Computed values

MGGAC predicts that double perovskite Ba2ScNbO6 has a calculated band gap of 3.45 eV.
Experimentally, unstrained SrHfO3 (cubic perovskite, Pm-3m) has a band gap of 6.1 eV. DFT-r2SCAN gives orthorhombic strontium hafnium oxide (Cmcm, no. 63) (-2% uniaxial strain along [100]) a calculated band gap of 3.86 eV.
DFT-HSE06 gives tetragonal TiAgSi2 (P4/nmm, no. 129) (on the lattice of HfAgSi2) a calculated band gap of 0.00 eV.
vdW-DF2 gives trigonal MnN2Se2 (P-3m1, no. 164) (+1.5% biaxial strain in the (0001) plane) a calculated band gap of 0.00 eV.
Experiment gives ZnV2O6 (C2) an optical gap of 2.09 eV (from a Tauc plot for an indirect gap, at an unstated temperature, by diffuse reflectance, on a powder). DD-r2SCANH predicts that monoclinic zinc metavanadate (C2, no. 5) (-3% uniaxial strain along [100]) has a calculated band gap of 4.49 eV.
DFT-r2SCAN gives cubic Mn3B7O13Br (F-43c, no. 219) (spins parallel) a calculated band gap of 2.85 eV.
rev-vdW-DF2 gives tetragonal Ti4NiAg (P4/mmm, no. 123) a calculated band gap of 0.00 eV.
DFT-r2SCAN gives orthorhombic MoRuCoSi3 (Pmm2, no. 25) a calculated band gap of 0.00 eV.
HSE06+D3(BJ) gives monoclinic C18H8N4O2 (C2/m, no. 12) a calculated band gap of 2.85 eV.
DFT-HSE06 gives Ba3AsClBr2 (P4/mmm) a calculated band gap of 1.59 eV.
HSE12s predicts that Zr4HfSiN2 (P-6m2) (+2.4% biaxial strain in the (0001) plane, other dimensions held) has a calculated band gap of 0.00 eV.
DFT-HSE06 gives Nb2BiN6 (C2/m) (on the lattice of Nb2BiO6) a calculated band gap of 0.00 eV.
DSH gives monoclinic Sn4H8N2S2 (C2/c, no. 15) (-1% biaxial strain in the (001) plane) a calculated band gap of 3.34 eV.
DFT-HSE06 predicts that IrCo2Cu2Al (Imm2) (at 3 GPa) has a calculated band gap of 0.00 eV.
In experiments on unstrained ZrO2 (tetragonal, P42/nmc), the band gap is 5.8 eV. DFT-HSE06 gives t-zirconium(IV) oxide (+0.75% shear strain between [100] and [001]) a calculated band gap of 5.74 eV.
vdW-DF2 predicts that monoclinic SnGe (C2/m, no. 12) (-0.8% biaxial strain in the (001) plane) has a calculated band gap of 0.00 eV.